DFT-r2SCAN run on Sr2CaAl in P4mm finished: volume = 40 A^3/atom
DFT (LDA) run on BaPt2Zn2 in I4/mmm, at 3 gigapascals finished: volume = 19 A^3/atom
DFT-r2SCAN run on CaBi2SnO6 in R3, under uniaxial strain of +1% in the [11-20] direction, other dimensions fixed finished: lowest optical phonon frequency at Γ (imaginary shown as negative) = 69.19 1/cm, direction-averaged optical dielectric constant = 4.997, n_avg (long-wavelength limit, mean over directions) = 2.236
EAM (force field) run on Pt2Au3 in R-3m, -1% biaxial strain in the (0001) plane finished: volume = 17 A^3/atom
DFT-PBEsol run on GaAl5P5As in Cm, at 1 GPa finished: calculated band gap = 1.3 eV
PBEsol+D3(BJ) run on Mg3Te2Se in Immm finished: volume = 23 A^3/atom
v2-sregTM run on Mo2RuRh3Si2 in I4mm finished: electronic DOS in a window of about ±0.2 eV centered on the Fermi energy = 0.479 states/eV per atom
DFT-PBEsol run on B4As3P in Cm finished: formation enthalpy = -0.1 eV/atom
PET-OMAD-S (machine-learned potential) run on SnCd4Se5 in I-4 finished: formation enthalpy = -0.5 eV/atom
PET-OMat-S (machine-learned potential) run on orthorhombic tungsten phosphide, (010) biaxial strain, ε = +2% finished: lowest optical phonon frequency at Γ (imaginary shown as negative) = 101.3 1/cm
DFT-r2SCAN run on MnNi3S4 in P-43m, (110) biaxial strain, ε = -2.25% finished: ρ = 4.594 g/cc, mean NN distance = 2.152 Å, min. Mn–1NN distance = 2.139 Å, longest Mn–X distance (X = first-shell neighbor) = 2.142 Å, (110) out-of-plane strain = 2.037 %
WC run on β-mercury sulfide, under uniaxial strain of +1% in the [001] direction, other dimensions fixed finished: calculated band gap = 0.0 eV [experiment: HgS (F-43m): optical gap = 0.54 eV (film, absorption edge from transmission and reflection)]
DFT-r2SCAN run on ordered Ga0.5In0.5S in R-3m finished: formation enthalpy = -0.5 eV/atom
GW (G₀W₀@HSE06) run on SiO2 in C2, -2.4% biaxial strain in the (010) plane, other dimensions held finished: calculated lowest direct bandgap = 9.351 eV [experiment: unstrained SiO2 (P42/mnm): optical gap = 8.75 eV (single crystal, 290 K, optical absorption threshold)]
DFT (LDA) run on In2BiSbSe4 in P2/m finished: arithmetic mean of the Voigt and Reuss shear moduli = 23.17 GPa, Young's modulus (Voigt–Reuss–Hill average) = 60.05 GPa, Poisson's ratio (Hill) = 0.296, polycrystalline longitudinal elastic wave velocity vl = 3.384 km/s, speed of sound (shear waves, polycrystal) = 1.821 km/s, θD^el = 204.2 K
DD-r2SCANH run on Hg2Zn4S3Se3 in P3m1, -2% uniaxial strain along [0001] finished: calculated lowest direct bandgap = 1.811 eV